DFT results

When lizardite-1T (Mg3Si2O5(OH)4) is calculated with r²SCAN, static, by perturbation theory, the powder-averaged static d is 0.45 pm/V and the largest static d for like polarisations is 0.96 pm/V. We ran DFT-r2SCAN on cubic Sc2TcIn (Fm-3m, cubic) and found that its density is 6.54 g/cm³ and its states at Fermi level is 0.47 per eV per atom. When NbRh2B2 (Imm2) is calculated with DFT-r2SCAN, the root-mean-square Fermi velocity is 3.74 10⁵ m/s. We ran PBE with independent particles and HSE06's gap, at 589 nm on Na3Ag3Sb2 (R-3m) (gap: HSE06, wavelength: 589, thickness: 500) and found that its refractive index at 589 nm is 4.96 and its birefringence at 589 nm is 1.353. We ran phonons at Γ and the response to a field (r²SCAN) on trigonal Ba3Mg4Cd2As6 (P31m, trigonal) (temperature: 300, bands: hse06, carriers: electrons, doping: 19) and found that its static permittivity, as AMSET was given it is 15.9 and its polar phonon's effective energy is 24 meV. When rhombohedral CsTaCl6 (cesium hexachlorotantalate(V)) (R-3, rhombohedral) is calculated with r²SCAN+rVV10, the calculated least direct gap is 3.19 eV. We ran DFT-r2SCAN on fluorite-type niobium dihydride (Fm-3m, cubic) and found that its density is 6.71 g/cm³, its energy above competing phases is -31 meV/atom and its states at Fermi level is 0.32 per eV per atom. We ran r²SCAN+rVV10 on monoclinic RbCrI3 (C2/c, monoclinic) and found that its holes' distance to the next band at their edge is 1.13 eV, its electrons' least distance to the next band, among the states near their edge is 1.91 eV and its holes' least distance to the next band, among the states near their edge is 0.91 eV. When ilmenite-type zinc metagermanate is calculated with r²SCAN, averaged at 300 K, the mean hole mass is 3.05 mₑ. We ran DFT-HSE06 on rhombohedral SrC2O2N2 (strontium cyanate) (R3c, rhombohedral) and found that its calculated least direct gap is 5.40 eV. We ran DFT-r2SCAN on cubic MgPd2Cd (Fm-3m, cubic) and found that its net moment is 0.00 μB per atom. We ran DFT-HSE06 on monoclinic Li2Br3(ClO4) (P2, monoclinic) and found that its calculated least direct gap is 3.47 eV. When triclinic ScSiO2(PO4) (P1, triclinic) is calculated with PBE0, the net moment is 0.00 μB per atom. When cubic Sc4Zr4Pt7Cu (P-43m, cubic) (wavelength: 633, thickness: 10) is calculated with PBEsol, from the optical spectrum, the plasma energy of the free electrons is 5.34 eV. When M'-lutetium tantalate (P2/c, monoclinic) is calculated with DFT-r2SCAN (remark: without LO-TO splitting), the top optical phonon is 821 cm⁻¹. When rhombohedral Ba2ZnTeO6 (R-3m, rhombohedral) is calculated with DD-r²SCANH with spin-orbit coupling, the calculated band gap is 5.14 eV. When it is measured, the band gap is 3.52 eV (12-layer polytype, powder, UV-visible absorption). We ran LDA against the same mixture on tetragonal SrPd2Zn2 (I4/mmm, tetragonal) (compare: mixture) and found that its energy in LDA above the mixture of its competing phases is 70 meV per atom. We ran DFT-PBEsol on orthorhombic LiRuPtGe (Pnma, orthorhombic) and found that its volume is 12.8 Å³ per atom. We ran DFT-r2SCAN on Ba2Nb5O8N (P4/mmm) and found that its volume is 13.4 Å³ per atom. We ran DFT-r2SCAN on trigonal PbZn17Sn2S17 (P3m1, trigonal) (wavelength: 555, thickness: 200) and found that its least plasma energy over polarisations is 0.00 eV, its ratio of the second-greatest to the greatest of the three principal plasma energies is 1, its reflectance at 555 nm is 19 %, its plasmonic quality −ε1/ε2 at 555 nm is 0.00, its lightness L* is 51 and its redness a* is 4. We ran r²SCAN, for the best-conducting or the mean polarisation on orthorhombic MoPtGe (Pnma, orthorhombic) and found that its energy of the lowest plasmon for the best-conducting or the mean polarisation is 22.72 eV. We ran DFT-r2SCAN on monoclinic Y2ZrO5 (P2_1/c, monoclinic) and found that its energy of formation is -3.80 eV per atom. We ran DFT-HSE06 on monoclinic K3Si3B2O10Cl (C2, monoclinic) and found that its calculated least direct gap is 6.68 eV. When Rb2BaSnF6 (R3) is calculated with TASK, the calculated excess of the least direct gap over the band gap in TASK is 0.00 eV. When hexagonal Zr6PdSb2 (P-62m, hexagonal) is calculated with DFT-r2SCAN, the resistivity at 300 K is 49.4 μΩ cm. We ran DFT-r2SCAN on Be5Al3B4 (I-42m) and found that its density is 2.43 g/cm³, its energy above competing phases is 21 meV/atom, its cohesive energy is 4.60 eV/atom and its states at Fermi level is 0.12 per eV per atom. We ran r²SCAN+rVV10 on orthorhombic GaSnO(BO3) (Pnma, orthorhombic) and found that its volume is 11.9 Å³ per atom. We ran DFT-HSE06 on monoclinic Hg2Zn3(CN)4Cl2 (Cm, monoclinic) and found that its calculated band gap is 3.22 eV. We ran r²SCAN+rVV10 on trigonal NaIn2S3 (P-3m1, trigonal) and found that its energy of formation is -0.93 eV per atom. We ran DFT-HSE06 on alpha-cadmium diphosphide and found that its volume is 23.5 Å³ per atom. In experiments on it, the volume is 23.07 Å³/atom (diffraction). We ran r²SCAN+rVV10 with independent particles and HSE06's gap, at long wavelengths on orthorhombic Ge2S3 (Cmcm, orthorhombic) and found that its long-wave birefringence by independent particles is 0.040 and its long-wave refractive index by independent particles is 2.40. When Ge2S3 (amorphous) is measured, the refractive index is 2.3 (glass). When rhombohedral BaHfP2 (R-3m, rhombohedral) is calculated with DFT-HSE06, the density is 6.41 g/cm³.